Computed values

crystal & symmetry & case & method & remark & result & experiment \\
\hline
Li2AuGe & F-43m & - & RPBE & - & unit cell dimension a 6.313 angstrom & a = 6.17 Å (diffraction) \\
wurtzite GaN alloyed with Zn and W at 6.25% and 2.08% of the cation sites, respectively & - & unstressed, disorder represented by a single Ga44Zn3WN48 quasirandom cell & PBEsol & not checked against measurements & a-axis length 3.194 angstrom; lattice constant c 5.195 angstrom & - \\
LuB2C & Pbam & c < a < b setting & r²SCAN & - & unit cell dimension a 6.664 angstrom; lattice parameter b 6.769 angstrom; lattice parameter c 3.575 angstrom & a = 6.743 Å (single-crystal and powder X-ray diffraction, on the paper's own axes) \\
Sc/F co-substituted polar orthorhombic Hf0.5Zr0.5O2, Sc at 6.25% of the cation sublattice and F at 3.12% of the anion sublattice & - & unstressed, disorder represented by a single Hf15Zr15Sc2O62F2 quasirandom cell & HSE06 & not checked against measurements & a-axis length 5.254 angstrom; lattice constant b 5.044 angstrom; lattice constant c 5.078 angstrom & - \\
anatase TiO2 with 5 Ge for Ti in 8 formula units & - & one quasi-random cell, stress-free, space group P2, the ideal anatase cell's axes a ≤ b & LDA & not checked against measurements & unit-cell dimension a 3.699 angstrom; lattice parameter b 3.699 angstrom; lattice parameter c 9.291 angstrom; cell volume per formula unit 31.78 Å^3; maximum angular distortion of the unit cell from 90° 0.2 degrees & - \\
w-Al0.67Sc0.33N with Ca at 12.5% of the metal sites and charge-balancing vacancies at 4.17% of the N sites & - & unstressed, disorder represented by a single Al26Sc16Ca6N46 quasirandom cell & r²SCAN & not checked against measurements & a-axis length 3.384 angstrom; lattice constant c 4.928 angstrom & - \\
Sr+Sn co-substituted rocksalt AlN (cation-site fractions: 4.17% Sr, 4.17% Sn) & - & unstressed, disorder represented by a single Al44Sr2Sn2N48 quasirandom cell & PBEsol & not checked against measurements & a-axis length 4.136 angstrom & - \\
rock salt Al0.75Sc0.25N with Ge on 12.5% of the cation sites and compensating vacancies on 4.17% of the cation sites & - & stress-free, one quasi-random Al28Sc12Ge6N48 cell & LDA & not checked against measurements & a-axis length 4.155 angstrom & - \\
Li2MgIn & Fm-3m & - & r²SCAN & - & unit cell dimension a 6.6768 angstrom & - \\
wurtzite AlN alloyed with Ca and Hf at 8.33% and 8.33% of the cation sites, respectively & - & (0001) film, biaxial strain ε = -1%, one quasi-random cation arrangement in an Al40Ca4Hf4N48 cell & LDA & not checked against measurements & a-axis length 3.153 angstrom; lattice constant c 5.044 angstrom & - \\
wurtzite GaN alloyed with Zn and Sn at 8.33% and 8.33% of the cation sites, respectively & - & unstressed, disorder represented by a single Ga40Zn4Sn4N48 quasirandom cell & LDA & not checked against measurements & a-axis length 3.185 angstrom; lattice constant c 5.184 angstrom & - \\
wurtzite GaN with Lu on 16.7% of the cation sites & - & (0001) film at +1% biaxial strain, one quasi-random Ga40Lu8N48 cell & r²SCAN & not checked against measurements & a-axis length 3.305 angstrom; lattice constant c 5.202 angstrom & - \\
CaF2 & Fm-3m & fluorite-type structure & r²SCAN & - & unit cell dimension a 5.435 angstrom & a = 5.45 Å \\
rutile TiO2 & - & (111) film strained 25% of the way to the lattice of RuO2, space group Imma, the ideal rutile cell's axes a ≤ b & PBEsol & not checked against measurements & unit-cell dimension a 4.580 angstrom; lattice parameter b 4.580 angstrom; lattice parameter c 2.946 angstrom; cell volume per formula unit 30.89 Å^3; maximum angular distortion of the unit cell from 90° 0.5 degrees & - \\
noncentrosymmetric orthorhombic Pca2₁ polymorph of HfO2 & - & (001)-oriented film, -2% biaxial strain & LDA & not checked against measurements & a-axis length 5.079 angstrom; lattice constant b 4.878 angstrom; lattice constant c 5.070 angstrom & - \\
In-doped layered hexagonal AlN (8.33% of cation sites, layers held flat) & - & epitaxially strained to the (0001) plane of the wurtzite phase at +3% biaxial strain, single Al44In4N48 SQS & PBEsol & not checked against measurements & a-axis length 3.241 angstrom; lattice constant c 4.367 angstrom & - \\